Computed values

Calculations on the dhcp Co (0001) surface (6.0 Å thick film) with r²SCAN yield a work function Φ of 5.08 eV. When Co (hcp, P63/mmc) is measured, the work function is 5.1 eV ((0001) face, 300 K, photoemission). Calculations on a film with its surfaces parallel to the (010) planes of NbMn (~11 Å slab cut parallel to the {110} planes of the cubic parent structure) with LDA yield a work function Φ of 4.38 eV. Calculations on a two-dimensional (2D) nanosheet of HfSn2Te6 with r²SCAN yield a work function Φ of 5.27 eV. With GGA-PBEsol, we obtain for the Ca2AgGe (010) surface in #38 (3.9 Å thick film) a work function Φ of 2.38 eV. With LDA, we obtain for the (11-20) surface of Co3Si2 in P-6m2 (3.8 Å film) (remark: doubtful) a work function Φ of 5.09 eV. Calculations on the CaAgZn (001) surface in #12 (15.9 Å thick film) with GGA-PBEsol yield a work function Φ of 2.97 eV. With GGA-PBEsol, we obtain for a (001) film of CoPd (about 9 Å thick ({311} on the underlying cubic axes), with Pt for the outermost Pd) a work function Φ of 5.39 eV. Calculations on the TaMoC2 (11-20) surface in #187 (8.9 Å thick film) with GGA-PBEsol yield a work function Φ of 4.13 eV. Calculations on the (111) surface of L12 MnZn3 in Pm-3m (8.8 Å film) with LDA (remark: not the ground state) yield a work function Φ of 4.53 eV. With PW91, we obtain for the I_Te defect (next to 3 Bi and 3 Sn) in a sheet of SnBiSbTe4 (site fraction 1/16) a work function Φ of 3.96 eV. Calculations on the WC-type MoP (11-20) surface (11.2 Å thick film) with GGA-PBEsol yield a work function Φ of 4.62 eV. With GGA-PBE, we obtain for the Ag2Ni3Sn2 (001) surface in #12 (5.0 Å thick film) a work function Φ of 4.12 eV. With vdW-DF-cx, we obtain for a film with its surfaces parallel to the (100) planes of VO2 (thickness ≈ 11 Å, Se substituted for the outermost O) a work function Φ of 5.18 eV. Calculations on the (010) face of S phase (MgCuAl2) (4.6 Å thick film) with GGA-PBEsol yield a work function Φ of 3.83 eV. Calculations on the NbAl12 (001) surface in #204 (7.6 Å thick film) with LDA yield a work function Φ of 4.09 eV. Calculations on a (110) film of PtFe (about 8 Å thick, with Co for the outermost Fe) with GGA-PBEsol yield a work function Φ of 5.07 eV. With optB88-vdW, we obtain for the MgSb2 (010) surface in #11 (4.0 Å thick film) a work function Φ of 4.17 eV. Calculations on the Pd6GeSi2 (10-10) surface in #189 (22.7 Å thick film) with optB88-vdW yield a work function Φ of 4.74 eV. With WC, we obtain for the ZnPb (110) surface in #221 (10.4 Å thick film) a work function Φ of 3.79 eV. Calculations on the RuAl (001) surface in #198 (4.8 Å thick film) with optB88-vdW yield a work function Φ of 4.51 eV. Calculations on the TiIrO4 (100) surface in #65 (9.6 Å thick film) with rev-vdW-DF2+U yield a work function Φ of 6.15 eV. With RPBE, we obtain for the rock-salt ZrC (001) surface in #225 (14.1 Å thick film) a work function Φ of 3.88 eV. Measurements on ZrC (Fm-3m) find a work function of 3.8 eV. Calculations on the GeSiCSn (11-20) surface in #160 (11.2 Å thick film) with GGA-PBE yield a work function Φ of 4.35 eV. Calculations on the AgCuIn4 (100) surface in #97 (13.5 Å thick film) with GGA-PBEsol yield a work function Φ of 4.10 eV. Calculations on the V_Pd× defect in a sheet of PdTa2Se5 (calculated in a cell of 32 atoms) with WC yield a work function Φ of 5.22 eV. Calculations on the SrPtIn2 (001) surface in #63 (8.0 Å thick film) with GGA-PBEsol yield a work function Φ of 3.50 eV. With GGA-PBEsol, we obtain for the TaW6 (010) surface in #69 (4.5 Å thick film) a work function Φ of 4.72 eV. Calculations on the ordered Hf0.5Zr0.5 (11-20) surface in #187 (9.7 Å thick film) with r²SCAN+rVV10 yield a work function Φ of 3.22 eV. Calculations on a film with its surfaces parallel to the (111) planes of Mg3Lu (thickness ≈ 10 Å, Y substituted for the outermost Lu) with LDA yield a work function Φ of 3.65 eV. With GGA-PBEsol, we obtain for the ThGaSi (100) surface in #119 (4.2 Å thick film) a work function Φ of 3.74 eV. With r²SCAN, we obtain for a two-dimensional (2D) nanosheet of ZrSnS2Se2 a work function Φ of 6.22 eV. With r²SCAN, we obtain for the (100) surface of WGe2 in I4/mmm (6.6 Å film) a work function Φ of 4.90 eV.